Simulation summary

PBEsol run on Mg2CdZnTe4 [R3m] (remark: doubtful) finished: mean high-frequency relative permittivity = 7.183, mean long-wavelength refractive index = 2.680
r2SCAN run on Cu2ZrTe3 [C2/m], at 4 GPa finished: lowest optical-branch frequency at the BZ center (negative for an imaginary mode) = 43.29 cm^-1
LDA run on CaLaRhNi [Amm2] finished: average volume per atom = 20.8 Å³/atom
r2SCAN run on ZnGa4P4S [R3m], +1% biaxial strain in the (11-20) plane finished: average volume per atom = 20.5 Å³/atom
r2SCAN run on W3Ti [Fm-3m], on the lattice of W3Mo (remark: doubtful) finished: density of electronic states g(E) within roughly 0.2 eV on either side of the Fermi level = 0.781 states/eV per atom
WC run on K2AuLiS2 [C2/m] (remark: doubtful: it includes the strain energy of another functional's geometry) finished: formation enthalpy = -0.91 eV/atom
DD-r2SCANH run on ZrSSe [P21/m], -0.75% biaxial strain in the (100) plane finished: calculated direct band gap = 1.569 eV
HSE06 run on BeHg3S4 [I-42m], -1% biaxial strain in the (001) plane finished: out-of-plane strain normal to (001) = 1.296 %
MACE-MPA-0 (machine-learned potential) run on Zr2VCN [C2] (remark: without LO-TO splitting) finished: highest-frequency Γ mode without LO–TO splitting = 531 cm^-1
GFN1-xTB (tight binding) run on Ti [Fddd] (remark: doubtful: it relaxed to a cell whose proportions differ from the given one's by over 8%) finished: average volume per atom = 18.7 Å³/atom [experiment: Ti (P63/mmc): volume = 17.66 Å³/atom (diffraction)]
HSE06 run on Sc2O2Se [P-3m1], -2% uniaxial strain along [0001] finished: calculated band gap = 2.33 eV
r2SCAN-L run on LuTiN2 [R-3m] finished: density of electronic states g(E) within roughly 0.2 eV on either side of the Fermi level = 0.361 states/eV per atom, average Fermi velocity = 5.249 10⁵ m/s
LAK run on ordered In0.5Al0.5N [P3m1], +1.5% uniaxial strain along [0001] finished: average volume per atom = 13.4 Å³/atom
r2SCAN run on Rb2Au2SeS3 [Amm2] finished: formation enthalpy = -0.72 eV/atom
LDA run on Zr4Ge2CN [P-3m1] finished: density of electronic states g(E) within roughly 0.2 eV on either side of the Fermi level = 0.356 states/eV per atom
BLYP run on SrW2O6 [C2/m], -1.5% biaxial strain in the (001) plane finished: strain energy per atom = 5.357 meV/atom, average in-plane stress (σxx + σyy)/2 (tensile > 0) = -3.913 GPa